{"formula": "Cd3PbSe4", "sg": "Pm-3m", "xc": "HSE06", "theoretical E_gap [eV]": 0.00}
{"formula": "MgLiVO4", "sg": "Cmcm", "case": "at 10 GPa", "xc": "HSE06", "theoretical E_gap [eV]": 5.11, "measured": "MgLiVO4 (Cmcm) at ambient pressure: band gap = 3.43 eV (powder, UV-Vis diffuse reflectance)"}
{"formula": "Mg4Pt2GaSi", "sg": "P-6m2", "xc": "r2SCAN", "theoretical E_gap [eV]": 0.00}
{"formula": "magnesium orthogermanate (Mg2GeO4)", "sg": "Imma", "case": "+2% uniaxial strain along [001]", "xc": "HSE06", "theoretical E_gap [eV]": 4.94, "measured": "Mg2GeO4 (spinel, Fd-3m): optical gap = 5.1 eV (film, spectroscopic ellipsometry)"}
{"formula": "TiRuGa", "sg": "P-62m", "xc": "HSE06", "theoretical E_gap [eV]": 0.00}
{"formula": "sodium nickelate (NaNiO2)", "sg": "P21/c", "case": "+4.5% shear strain between [100] and [010]", "xc": "LDA", "theoretical E_gap [eV]": 0.00}
{"formula": "PbTi2O5", "sg": "Pmmn", "case": "at 6 GPa", "xc": "TPSSh", "theoretical E_gap [eV]": 2.56}
{"formula": "LaAuZn2In", "sg": "F222", "xc": "PBEsol", "theoretical E_gap [eV]": 0.00}
{"formula": "lithium hexafluorophosphate (LiPF6)", "sg": "Fm-3m", "xc": "HSE06", "theoretical E_gap [eV]": 10.10}
{"formula": "LiNaHgF6", "sg": "P312", "xc": "SOGGA", "theoretical E_gap [eV]": 0.00}
{"formula": "LaIn3Cu4O8", "sg": "R-3m", "xc": "TM", "theoretical E_gap [eV]": 0.90}
{"formula": "PbMoF6", "sg": "R-3", "xc": "TASK", "theoretical E_gap [eV]": 0.00}
{"formula": "KSbSe2", "sg": "C2/c", "case": "on the lattice of KSbS2", "xc": "DSH", "theoretical E_gap [eV]": 1.82}
{"formula": "Nb3Sn2S5Se5", "sg": "P3m1", "xc": "LDA", "theoretical E_gap [eV]": 0.00}
{"formula": "Si7C", "sg": "P-4m2", "case": "+1% biaxial strain in the (001) plane", "xc": "HSE06", "remark": "doubtful", "theoretical E_gap [eV]": 0.36}
{"formula": "BaY", "sg": "P-6m2", "xc": "HSE06", "theoretical E_gap [eV]": 0.00}